First-principles data

DFT (PBEsol) gives BeZnTe2 [Pmn21] (-1.2% uniaxial strain along [001]) a mean atomic volume of 24.7 A^3/atom. r2SCAN meta-GGA predicts that Sc2NbPt6Ni3 [C2/m] has a mean atomic volume of 14.6 A^3/atom. r²SCAN+D3(BJ) predicts that GaAlAs2 [P3m1] (+1% biaxial strain parallel to (0001)) has a mean atomic volume of 22.9 A^3/atom. r2SCAN meta-GGA gives BaSrMgIn [F-43m] a mean atomic volume of 37.2 A^3/atom. HISS predicts that thortveitite-type Co2As2O7 has a mean atomic volume of 11.8 A^3/atom. In the lab, Co2As2O7 (P-1) shows a volume of 11.81 Å³/atom (295 K, diffraction). DFT (PBEsol) gives CsRbLi4BiSb [Pmm2] (at 4 GPa) a mean atomic volume of 25.7 A^3/atom. HSE06 hybrid DFT gives Na4H2O2BrCl [Pm] a mean atomic volume of 16.3 A^3/atom. DFT (PBEsol) predicts that A15 V3Au has a mean atomic volume of 13.9 A^3/atom. Experimentally, V3Au (Pm-3m) has a volume of 15.57 Å³/atom (diffraction). vdW-DF2 gives LuSi [Cmcm] a mean atomic volume of 21.1 A^3/atom. MACE-MPA-0+D3(BJ) (machine-learned potential) predicts that Sr4SbBiO [I4mm] has a mean atomic volume of 30.3 A^3/atom. DFT (PBEsol) gives Ba2LaPdO6 [Fm-3m] a mean atomic volume of 15.3 A^3/atom. r2SCAN meta-GGA predicts that CsLaO2 [P63/mmc] has a mean atomic volume of 21.2 A^3/atom.